HSE06 gives As at the Zn position in wurtzite-stannite Cu2ZnSiSe4 (1 in 4) a calculated widest gap near the Fermi level of 1.056 eV, a calculated gap between filled and empty levels of 1.056 eV, a net spin moment of the cell of 1 μB and a largest spin moment on one atom of 0.395 μB. In the lab, undoped Cu2ZnSiSe4 (wurtz-stannite, Pmn21) shows a band gap of 2.15 eV (indirect, E perpendicular to c, extrapolated to 0 K).
HSE06 predicts that Cd at the Li position (site 1 of 3) in Li2PtO3 in C2/m (1 in 12) has a calculated widest gap near the Fermi level of 3.095 eV and a calculated gap between filled and empty levels of 0.000 eV. In the lab, undoped Li2PtO3 (C2/m) shows a band gap of 2.3 eV (UV-visible reflectance).
PBEsol predicts that As at the In position in corundum-type In2O3 in R-3c (1 in 12) has a calculated widest gap near the Fermi level of 0.409 eV and a calculated gap between filled and empty levels of 0.409 eV. Experimentally, undoped In2O3 (corundum (α), R-3c) has an optical gap of 3.7 eV.
DD-r2SCANH predicts that Bi at the Te position (site 7 of 7) in WMo3STe7 in P1 (1 in 28) has a calculated widest gap near the Fermi level of 0.570 eV, a calculated gap between filled and empty levels of 0.337 eV, a net spin moment of the cell of 1 μB and a largest spin moment on one atom of 0.478 μB.
HSE06 gives ScPb2BiO6 in P21/c a calculated widest gap near the Fermi level of 2.477 eV and a calculated gap between filled and empty levels of 2.477 eV.
MS-PBEl predicts that Cs at the Fr position in Fr2AgAsBr6 in Fm-3m (1 in 8) has a calculated widest gap near the Fermi level of 0.860 eV and a calculated gap between filled and empty levels of 0.860 eV.
HSE06 gives Au at the Si position in rutile-type SiO2 (1 in 16) a calculated widest gap near the Fermi level of 3.350 eV, a calculated gap between filled and empty levels of 2.286 eV, a net spin moment of the cell of 1 μB and a largest spin moment on one atom of 0.474 μB. In experiments on undoped SiO2 (P42/mnm), the optical gap is 8.75 eV (single crystal, 290 K, optical absorption threshold).
TASK predicts that a sheet of Hf2Pt2S3Se5 has a calculated widest gap near the Fermi level of 1.097 eV and a calculated gap between filled and empty levels of 1.097 eV.
HSE06 predicts that a neutral Cl vacancy (next to 1 Cd and 2 Mg) in a sheet of MgCd2Cl6 (27-atom cell) has a calculated widest gap near the Fermi level of 3.112 eV, a calculated gap between filled and empty levels of 1.433 eV, a net spin moment of the cell of 1 μB and a largest spin moment on one atom of 0.330 μB.
PBEsol predicts that a neutral S vacancy (4-fold site) in NaCdSbS3 in C2/c (24-atom cell) has a calculated widest gap near the Fermi level of 0.872 eV and a calculated gap between filled and empty levels of 0.872 eV.
HSE06+SOC predicts that a neutral Na vacancy in NaCrSe2 in P-3m1 (36-atom cell) has a calculated widest gap near the Fermi level of 0.937 eV, a net spin moment of the cell of 26 μB, a largest spin moment on one atom of 3.198 μB and a largest orbital moment on one atom, in size of 0.043 μB.
HSE06 predicts that In at the Pb position (site 1 of 2) in Pb3S2Te in C2/c (1 in 18) has a calculated widest gap near the Fermi level of 0.365 eV and a calculated gap between filled and empty levels of 0.000 eV.